## rhombohedral NaLaIn2I6 (sodium lanthanum indium iodide) (R3), [0001] axis strained uniaxially by -1.5%
r2SCAN results
hole mass (harmonic mean over directions): 1.452 m_e
energy relative to the unstrained cell: 0.276 meV/atom
uniaxial stress, positive in tension: -0.124 GPa

## matlockite-type BaFI (P4/nmm)
WC results
volume: 28.0 Å³ per atom
experimental value: volume 28.74 Å³/atom (diffraction)

## cubic Ba2CrNbO6 (barium chromium niobium oxide) (Fm-3m), uniaxially strained by +1.6% along [111], zero transverse strain
PET-OMat-S (machine-learned potential) results
remark: not the ground state
energy relative to the unstrained cell: 2.994 meV/atom
uniaxial stress, positive in tension: 4.308 GPa

## monoclinic GeSe2 (germanium diselenide) (P21/c)
HSE06+D3 results
calculated band gap: 2.57 eV
experimental value: GeSe2 (amorphous): optical gap 2.2 eV (optical absorption)

## monoclinic AlBiO3 (aluminum bismuth oxide) (C2/m), biaxial ε_∥ = -1%, (001) plane
PBEsol results
hole mass (harmonic mean over directions): 1.511 m_e
median energy of the optical transitions: 6.103 eV
energy relative to the unstrained cell: 1.433 meV/atom
mean in-plane stress, positive in tension: -1.609 GPa

## LiLa2TaO6 (P21/c), at 6 GPa
HSE06 results
longest distance from Ta to its first shell of neighbours: 1.976 Å
change in volume: -5.196 %

## orthorhombic SrPb4Se4S (Immm)
PET-OMat-S (machine-learned potential) results
formation energy: -0.86 eV per atom

## tetragonal intermetallic SrMg4Ag5 (P4/mmm)
N12 results
formation energy: -0.11 eV per atom

## tetragonal intermetallic Rh5Co (P4/mmm), [001] axis strained uniaxially by -3%
PBEsol results
mean transverse strain: 1.052 %

## rhombohedral YIn3B4O12 (R32), at a pressure of 16 GPa
GW (G0W0@r2SCAN) results
calculated smallest direct gap: 6.675 eV

## monoclinic Sr3Zn3SeTeS4 (C2)
BEEF-vdW results
electron effective mass: 0.19 electron masses

## Sr3Au6Zn3AlGa2 (F222), -0.5% biaxial strain in the (010) plane
r2SCAN results
density of states within about 0.4 eV of the Fermi level: 0.432 states/eV per atom

## LaVSe4 (I41/a)
PET-OMAD-S (machine-learned potential) results
elastic constant C44: 14.27 GPa
Poisson's ratio (Hill average): 0.363
longitudinal speed of sound in a polycrystal: 3.497 km/s
transverse speed of sound in a polycrystal: 1.623 km/s
elastic Debye temperature: 183.0 K

## orthorhombic Zr3AlO (zirconium aluminum oxide) (Cmcm), biaxial ε_∥ = +0.5%, (001) plane
PBEsol results
volume: 16.9 Å³ per atom

## Tl3MnCl5 (I4/mcm)
HISS results
calculated band gap: 4.37 eV

## monoclinic Cd5BeS3Te3 (Cm), -3.6% biaxial strain parallel to (001), zero out-of-plane strain
r2SCAN results
electron effective mass: 0.17 electron masses